V₃Sb₂ (vanadium antimonide) (R-3m) by PBE -> volume 18.0 Å³ per atom
Ba2ZrSnO6 (P4/mmm) by vdW-DF-C09 -> volume 14.6 Å³ per atom
Pd₃Ru₂NiSi₃ (palladium ruthenium nickel silicide) (Pm) by SevenNet-l3i5 (machine-learned potential) -> volume 13.7 Å³ per atom
MnNiP (manganese nickel phosphide) (P-62m) by PBE -> volume 11.4 Å³ per atom
CuO (P42/mmc) by PBE -> volume 11.2 Å³ per atom [experiment: CuO (C2/c): volume = 10.13 Å³/atom (diffraction)]
Ge3Si3C (Cm), -2% uniaxial strain along [001] by PET-MAD-S 1.6 (machine-learned potential) -> volume 17.8 Å³ per atom
TiNbN₂ (titanium niobium nitride) (C2/m), +0.75% strain applied along the [010] axis by PET-MAD-S 1.6 (machine-learned potential) -> volume 10.2 Å³ per atom
Laves phase Bi₂Rb by PBE -> volume 38.2 Å³ per atom
AgCl₆Cs₂In double perovskite (Fm-3m) by PBEsol -> volume 28.0 Å³ per atom [experiment: volume = 28.68 Å³/atom (213 K, diffraction)]
orthorhombic tridymite (O₂Si) (C222₁), +3% strain applied along the [010] axis by PBEsol -> volume 15.6 Å³ per atom [experiment: unstrained O2Si (C2221): volume = 15.08 Å³/atom (diffraction)]
ScAlN2 (P-6m2) by PET-OMat-S (machine-learned potential) -> volume 11.9 Å³ per atom
Bi2S3 (R-3m) by PBE+D3(BJ) -> volume 25.5 Å³ per atom [experiment: Bi2S3 (Pnma): volume = 24.91 Å³/atom (diffraction)]
MgZnSe₂ (magnesium zinc selenide) (P4/mmm) by r²SCAN -> volume 19.6 Å³ per atom
Pd3Ag3Sn2 (Pmm2), +2% biaxial strain in the (001) plane by PBE -> volume 18.0 Å³ per atom
CuCo₂AlO₄ (copper cobalt aluminum oxide) (C2/m), +0.75% isotropic strain within the (001) plane by PBE -> volume 10.4 Å³ per atom
Ru₃NiSi₈ (ruthenium nickel silicide) (Cmmm) by PET-OMat-S (machine-learned potential) -> volume 14.8 Å³ per atom